Simulation summary

According to MACE-MPA-0 (machine-learned potential), Ga2RuIr [Fm-3m] has a cell volume per atom of 14.0 Å^3/atom. According to DFT (LDA), NbFe4Co [F-43m] has a calculated E_gap of 0.00 eV. According to hybrid DFT (HSE06), K₂UF₆ [P-62m, no. 189] has a calculated E_gap of 3.53 eV. At the DFT (r2SCAN) level, NbCo₄Ti₅ [P4/mmm, no. 123] (remark: doubtful) shows a magnetic moment per atom of 0.33 μB/atom. According to TM, InBi [P-6m2] (-2% uniaxial strain along [0001]) (remark: doubtful: it relaxed to a cell whose proportions differ from the given one's by over 8%) has a cell volume per atom of 27.6 Å^3/atom. When unstrained InBi (P4/nmm) is measured, the volume is 29.88 Å³/atom (diffraction). According to r2SCAN+SOC, Hf₂CrRh [P4/mmm, no. 123] has a D(E) averaged from about 0.2 eV below to about 0.2 eV above EF of 0.535 states/eV per atom, a highest spin magnetic moment among all atomic sites of 1.504 μB and a largest single-atom μ_orb (magnitude) of 0.049 μB. According to MACE-MPA-0 (machine-learned potential), ScCoBC [Pm] (Pm order with 33% unlike pairs) has a cell volume per atom of 11.0 Å^3/atom. According to DFT-PBEsol, Na₂LiCoH₆ [Fm-3m, no. 225] has a G_Hill of 36.55 GPa, a modulus of elasticity (Hill average) of 85.81 GPa, a C11 of 83.92 GPa, a C12 of 23.82 GPa and a C44 of 41.65 GPa. According to DFT (r2SCAN), Pb₂CuWO₆ [C2/m, no. 12] has a cell volume per atom of 12.8 Å^3/atom. At the DFT (r2SCAN) level, Fe₂Co₄Si₃Ge [Pmm2, no. 25] (+2% uniaxial strain along [001]) shows a magnetic moment per atom of 0.63 μB/atom. According to rev-vdW-DF2, CO₂-III [Cmce, no. 64] (at 2 GPa) has a cell volume per atom of 12.7 Å^3/atom. When CO2 (Pa-3) at ambient pressure is measured, the volume is 14.82 Å³/atom (150 K, diffraction). At the DFT (r2SCAN) level, Li₉Mg₂ZnO₃ [P-3m1, no. 164] shows a cell volume per atom of 13.2 Å^3/atom.